compound; space group; case; theory; remark; result; experiment
tetragonal LaCuZnAl2; I-4m2; -; PBEsol; -; lowest optical phonon at the zone centre (negative if imaginary) 44.36 cm⁻¹; -
tetragonal Ba3PtO4; I4/mmm; -; MACE-MPA-0 (machine-learned potential); -; volume 19 Å³/atom; -
monoclinic YCuSe2; C2/m; -; AK13; -; hole mass (harmonic mean over directions) 0.674 m_e; -
tetragonal BaS2; I4/mcm; lattice parameters set to SrS2 values; HSE12; -; computed smallest direct gap 3.003 eV; -
monoclinic GaAlB2N4; Pm; -; M05; -; computed band gap 6.4 eV; -
rhombohedral Nb2CoIr3; R-3m; -; SevenNet-0 (machine-learned potential); without LO-TO splitting; top optical phonon 298 cm-1; -
cubic Ba2ZrTiO6; Fm-3m; -; r2SCAN+D3(BJ)-ATM; -; computed band gap 2.8 eV; Ba2ZrTiO6 (alloy, Pm-3m): band gap = 3.3 eV (diffuse reflectance)
trigonal Mg3Zn3Se5Te; P3m1; -; HSE06; -; volume 26 Å³/atom; -